Simulation summary

We ran r²SCAN+rVV10 on monoclinic Br2CaH [C2/m, #12] and found that its ΔE_f is -1.71 eV per atom.
When BaAg2Al5 [Immm] is calculated with r2SCAN, the ΔE_f is -0.20 eV per atom.
We ran r²SCAN+rVV10 on monoclinic Cs3Sc2Se6Y [C2/m, #12] and found that its ΔE_f is -1.92 eV per atom.
When monoclinic Nd2PmRb3S6 [C2/m, #12] is calculated with r²SCAN+rVV10, the ΔE_f is -2.14 eV per atom.
We ran r2SCAN on monoclinic Cu2K2O6Te [C2/m, #12] and found that its ΔE_f is -1.26 eV per atom.
When YScTe2 [Imm2] is calculated with r²SCAN+rVV10, the ΔE_f is -1.42 eV per atom.
We ran r²SCAN+rVV10 on tetragonal As2RaSi [I-42d, #122] and found that its ΔE_f is -0.74 eV per atom.
When ScPd3Ga2 [P-3m1] is calculated with r2SCAN, the ΔE_f is -0.78 eV per atom.
We ran r²SCAN+U on rhombohedral O8S2TlV [R-3, #148] and found that its ΔE_f is -1.78 eV per atom.
We ran r2SCAN on Cd2Re2O7 [Fd-3m] and found that its ΔE_f is -1.55 eV per atom.
We ran r²SCAN+rVV10 on orthorhombic Cl2Cs2F4Os [Fmmm, #69] and found that its ΔE_f is -2.23 eV per atom.
We ran r2SCAN on cubic Laves phase Ni2Pr and found that its ΔE_f is -0.22 eV per atom.
When RbMoCl6 [C2/c] is calculated with r²SCAN+U+rVV10, the ΔE_f is -1.30 eV per atom.
We ran r2SCAN on tetragonal AlBaMg2Pd [P4/mmm, #123] and found that its ΔE_f is -0.39 eV per atom.
When monoclinic AcCoN3 [C2/m, #12] is calculated with r2SCAN, the ΔE_f is -0.57 eV per atom.
When Rb2AuO2 [I4/mmm] is calculated with r²SCAN+rVV10, the ΔE_f is -1.05 eV per atom.
We ran r²SCAN+rVV10 on monoclinic VOF3 (vanadyl trifluoride) [Cm, #8] and found that its ΔE_f is -2.88 eV per atom.
When orthorhombic HfPd2Pt5 [Fmmm, #69] is calculated with r2SCAN, the ΔE_f is -0.57 eV per atom.
We ran r2SCAN on fcc elemental iron [Fm-3m, #225] and found that its ΔE_f is 0.10 eV per atom.
We ran r2SCAN on tetragonal Fe3Al (triiron aluminide) [P4/mmm, #123] and found that its ΔE_f is -0.14 eV per atom. Experimentally, Fe3Al (Fm-3m) has a formation enthalpy of -78 kJ/mol (assessed experimental data).
When tetragonal GeIn2Se [I-42d, #122] is calculated with r²SCAN+rVV10, the ΔE_f is -0.31 eV per atom.
We ran r²SCAN+U on cubic Ac2O7Pu2 [Fd-3m, #227] and found that its ΔE_f is -3.66 eV per atom.
When trigonal NiO6TiW [P-31c, #163] is calculated with r²SCAN+U, the ΔE_f is -2.30 eV per atom.
When K2YInCl6 [R3] is calculated with r²SCAN+rVV10, the ΔE_f is -2.19 eV per atom.
When orthorhombic Cu2GaZn [Pmmn, #59] is calculated with r2SCAN, the ΔE_f is -0.10 eV per atom.
We ran r²SCAN+rVV10 on orthorhombic Ba3Bi2Ge2 [Immm, #71] and found that its ΔE_f is -0.77 eV per atom.
When Cs2Mg3GeAs4 [C222] is calculated with r²SCAN+rVV10, the ΔE_f is -0.70 eV per atom.
We ran r²SCAN+rVV10 on monoclinic C10H10Cl2 [P21, #4] and found that its ΔE_f is -0.12 eV per atom.
When Li4AlRh3O8 [R-3m] is calculated with r2SCAN, the ΔE_f is -1.81 eV per atom.
When monoclinic K3SnTe3 [P21/c, #14] is calculated with r²SCAN+rVV10, the ΔE_f is -0.99 eV per atom.
When monoclinic Co2Y2Zn [C2/c, #15] is calculated with r2SCAN, the ΔE_f is -0.15 eV per atom.
When monoclinic AsBiSnSr2 [P21/m, #11] is calculated with r²SCAN+rVV10, the ΔE_f is -0.90 eV per atom.